[DFT (r2SCAN)] KAlMo2O8 (P-3m1): bulk modulus B_0 = 44 GPa
[DFT (PBE)] Bi2SnO2F4 (Cmcm): cell volume per atom = 17 Å³/atom
[DFT (r2SCAN)] β-sodium ferrite: maximum magnetic moment on an individual atom = 3.53 μB, volume magnetization μ_0M = 0.00 T, FM stabilisation energy against the most favourable competing order = -411 meV per magnetic atom; vs expt.: ordered moment = 4.2 μB (β, for Fe, 290 K); NaFeO2 (R-3m): saturation moment per atom = 1.25 μB (in a saturating field, pulsed-field magnetization to 25 T)
[hybrid DFT (HSE06)] xenotime yttrium orthophosphate (I41/amd): formation energy = -3.2 eV atom⁻¹
[HSE06+D3] Cu2ZrCl6 (R-3): cell volume per atom = 23 Å³/atom
[DFT (r2SCAN)] Y3Ni3BiSb2 (Imm2): formation energy = -0.9 eV atom⁻¹
[DFT (PBE)] chalcopyrite ZGP: cell volume per atom = 20 Å³/atom; vs expt.: volume = 20.05 Å³/atom (diffraction)
[r2SCAN+rVV10] TaSeS (R3m): formation energy = -1.1 eV atom⁻¹
[AFQMC on cohesion (against r2SCAN)] zinc-blende cuprous chloride: ΔE_coh (AFQMC − DFT) = 0.03 eV atom⁻¹
[DFT (r2SCAN)] Fr4Sn2S5 (Cmc21): formation energy = -1.1 eV atom⁻¹
[DFT (r2SCAN)] KAg3O2 (Cmme): ρ = 5.01 g/cm³, energy above the convex hull of competing phases = 42 meV/atom, cohesive energy = 3.01 eV atom⁻¹
[DFT (PBE)] CaTe (calcium telluride) (P63/mmc): cell volume per atom = 33 Å³/atom; vs expt.: CaTe (Fm-3m): volume = 31.93 Å³/atom (diffraction)
[DFT (r2SCAN)] full-Heusler Rh2MnSb (Fm-3m): magnetic moment per atom = 1.4 μB/atom
[DFT (r2SCAN)] LiBH4 (lithium tetrahydroborate) (P63mc): cell volume per atom = 8 Å³/atom
[r2SCAN+rVV10] ThMn2BiN (Cmcm): magnetic moment per atom = 0.0 μB/atom
[hybrid DFT (HSE06)] LaFeTeO6 (P-31c): magnetic moment per atom = 0.0 μB/atom